DFT results

Q: What does BEEF-vdW give for TiCo3B in Pm-3m (on the lattice of ZrCo3B)?
A: The magnetic moment per atom is 0.00 μ_B/atom.

Task: estimate the GGA-PBEsol result for Cl$_{4}$Cs$_{2}$F$_{2}$Ge in I4/mmm (at 4 GPa).
Answer: softest optical mode frequency at q = 0 (negative if unstable) 16.18 cm^-1, mean high-frequency relative permittivity 3.075, direction-averaged n(0) 1.754 and linear birefringence (e-ray index minus o-ray index) -0.086

Task: estimate the HSE result for HfSiO$_{4}$ (hafnium silicate) in I4$_{1}$/amd (at 5 GPa).
Answer: theoretical band gap E$_{g}$ 6.89 eV
Experimentally, HfSiO4 (amorphous) at ambient pressure has a band gap of 6.0 eV.

Task: estimate the GGA-PBEsol result for CdMg$_{2}$Pt$_{3}$Zn$_{2}$ in Immm.
Answer: Debye temperature derived from elastic moduli 295.6 K

Q: What does GGA-PBEsol give for Cl$_{2}$F$_{2}$KV in P4/mmm?
A: The volume per atom is 19.8 Å³ per atom.

Q: What does r²SCAN give for pyrochlore Lu$_{2}$O$_{7}$V$_{2}$ (at 3 GPa)?
A: The a-axis lattice constant is 9.855 Å, the D$_{calc}$ is 7.826 g/cm3, the average distance from each atom to its closest neighbor is 1.979 Å, the smallest first-neighbour distance of lutetium is 2.134 Å, the longest Lu bond length in the first coordination shell is 2.134 Å and the volumetric change is -1.329 %.
In experiments on Lu2O7V2 (Fd-3m) at ambient pressure, a = 9.94 Å (powder XRD).

Q: What does PET-OMat-S (machine-learned potential) give for ordered HgAs$_{0.25}$P$_{1.75}$ in P1?
A: The bulk modulus B is 51 GPa.

Task: estimate the r²SCAN result for ordered ZnGe$_{0.5}$Si$_{0.5}$N$_{2}$ in I$\bar{4}$2m.
Answer: D$_{calc}$ 5.573 g/cm3, average distance from each atom to its closest neighbor 1.839 Å, a-axis lattice constant 4.309 Å, c 9.227 Å and average distance from the N site to its 4 nearest neighbors 1.916 Å

Task: estimate the r²SCAN result for ordered Si$_{0.5}$Ge$_{0.125}$Sn$_{0.375}$ in Pmm2 (+1.6% biaxial strain in the (010) plane) (remark: without LO-TO splitting).
Answer: maximum zone-center phonon frequency (no LO-TO splitting) 423 cm^-1

Task: estimate the GGA-PBEsol result for ordered Mg$_{0.5}$Hg$_{0.5}$S$_{0.75}$Se$_{0.25}$ in P3m1 (remark: doubtful: the gap is so narrow that the bands may be inverted).
Answer: m$_{e}$* 0.07 m_0

Q: What does DFT-LDA give for ordered In$_{0.5}$Al$_{0.25}$Ga$_{0.25}$S$_{0.25}$Se$_{0.75}$ in Cm?
A: The directionally averaged hole effective mass (harmonic mean) is 0.235 m_0, the G$_{VRH}$ is 17.63 GPa, the Hill Young's modulus E$_{H}$ is 44.43 GPa, the highest phonon frequency at q = 0 for the cell used in the calculation is 380.4 cm^-1 and the Hill-averaged Poisson ratio is 0.260.

Task: estimate the vdW-DF-cx result for Sr2BiI in R-3m.
Answer: directionally averaged hole effective mass (harmonic mean) 0.368 m_0

Q: What does r²SCAN give for CuIn$_{3}$Sb$_{2}$Te$_{2}$ in P$\bar{4}$m2?
A: The softest optical mode frequency at q = 0 (negative if unstable) is 36.40 cm^-1.

Task: estimate the r²SCAN+SOC result for TaTi3C4 in Pm-3m.
Answer: formation energy -1.03 eV atom⁻¹

Q: What does SOGGA give for HfNi in P4/nmm?
A: The mean density of states in a window of roughly ±0.2 eV centred on E$_{F}$ is 1.149 states/eV per atom and the average band velocity magnitude at E$_{F}$ is 2.008 10⁵ m/s.

Task: estimate the SOGGA result for FePt2Cu in P4/mmm.
Answer: magnetic moment per atom 0.85 μ_B/atom

Task: estimate the r²SCAN result for GaLa$_{2}$Ni in P4/mmm.
Answer: volume per atom 24.4 Å³ per atom

Q: What does GGA-PBEsol give for NiSn in P63/mmc (-1.5% uniaxial strain along [0001])?
A: The mean density of states in a window of roughly ±0.2 eV centred on E$_{F}$ is 0.502 states/eV per atom, the average band velocity magnitude at E$_{F}$ is 7.291 10⁵ m/s, the total energy per atom referenced to zero strain is 1.732 meV per atom and the axial stress under uniaxial loading (tensile positive) is -2.301 GPa.

Q: What does B1WC give for ClFRb in I4/mmm?
A: The theoretical band gap E$_{g}$ is 4.69 eV.

Q: What does r²SCAN give for Ge$_{2}$PbSi$_{8}$Sn in P1 (+2.4% biaxial strain in the (010) plane)?
A: The volume per atom is 23.7 Å³ per atom.

Q: What does PET-MAD-S 1.6+D3(BJ) (machine-learned potential) give for PSF$_{3}$ (thiophosphoryl fluoride) in Pmn2$_{1}$?
A: The softest optical mode frequency at q = 0 (negative if unstable) is 42.89 cm^-1.

Q: What does HSE give for AuPt$_{2}$Zn in P4/mmm (remark: without LO-TO splitting)?
A: The maximum zone-center phonon frequency (no LO-TO splitting) is 180 cm^-1.

Q: What does r²SCAN+D3(BJ) give for ordered Sr$_{0.5}$Ca$_{0.5}$I$_{1.5}$Br$_{0.5}$ in C2/m?
A: The volume per atom is 41.5 Å³ per atom.

Q: What does GGA-PBEsol give for CrC (chromium monocarbide) in Fm$\bar{3}$m?
A: The volume per atom is 8.2 Å³ per atom.

Task: estimate the r²SCAN result for CaSnO3 in R-3 (+2% biaxial strain in the (0001) plane).
Answer: softest optical mode frequency at q = 0 (negative if unstable) 155.4 cm^-1, mean high-frequency relative permittivity 3.648, direction-averaged n(0) 1.910 and linear birefringence (e-ray index minus o-ray index) -0.111

Task: estimate the GGA-PBEsol result for GaHfPd in P$\bar{6}$m2.
Answer: mean density of states in a window of roughly ±0.4 eV centred on E$_{F}$ 0.678 states/eV per atom, G$_{VRH}$ 59.30 GPa, Hill Young's modulus E$_{H}$ 156.9 GPa, elastic stiffness c11 275.5 GPa, elastic stiffness c12 136.0 GPa and elastic stiffness c13 106.5 GPa

Task: estimate the AM05 result for AsLa$_{2}$O$_{2}$SbZn$_{2}$ in P4mm (+2.4% biaxial strain in the (001) plane, other dimensions held) (remark: doubtful: the gap is so narrow that the bands may be crossed or inverted).
Answer: theoretical band gap E$_{g}$ 0.04 eV

Q: What does WC give for LaYBi2 in C2/m?
A: The volume per atom is 32.8 Å³ per atom.

Q: What does PET-MAD-S 1.6 (machine-learned potential) give for ordered Sc$_{0.25}$Ga$_{0.5}$Al$_{0.25}$N in R$\bar{3}$m?
A: The bulk modulus B is 249 GPa.

Task: estimate the r²SCAN result for CsLaPbF6 in P3.
Answer: softest optical mode frequency at q = 0 (negative if unstable) 37.91 cm^-1, mean high-frequency relative permittivity 2.823, direction-averaged n(0) 1.680 and linear birefringence (e-ray index minus o-ray index) 0.021

Q: What does r²SCAN+SOC give for AlInMgTe$_{4}$ in I$\bar{4}$ (+2% uniaxial strain along [100])?
A: The total energy per atom referenced to zero strain is 1.087 meV per atom and the axial stress under uniaxial loading (tensile positive) is 0.518 GPa.

Task: estimate the PBEsol+SOC result for MoN$_{4}$Ti$_{2}$V in P3m1.
Answer: mean density of states in a window of roughly ±0.2 eV centred on E$_{F}$ 0.579 states/eV per atom, largest local spin magnetic moment μ$_{spin}$ 0.416 Bohr magnetons and max. abs. orbital moment on a single atom 0.007 Bohr magnetons